Bi3SbTe6 (R-3m) by HSE06+D3 -> formation energy from the elements -0.22 eV atom⁻¹
Ca3Ti2O7 (Cmc21) by PBE0 -> calculated energy band gap 4.86 eV [measured: band gap 3.94 eV (single crystal, 300 K, optical absorption)]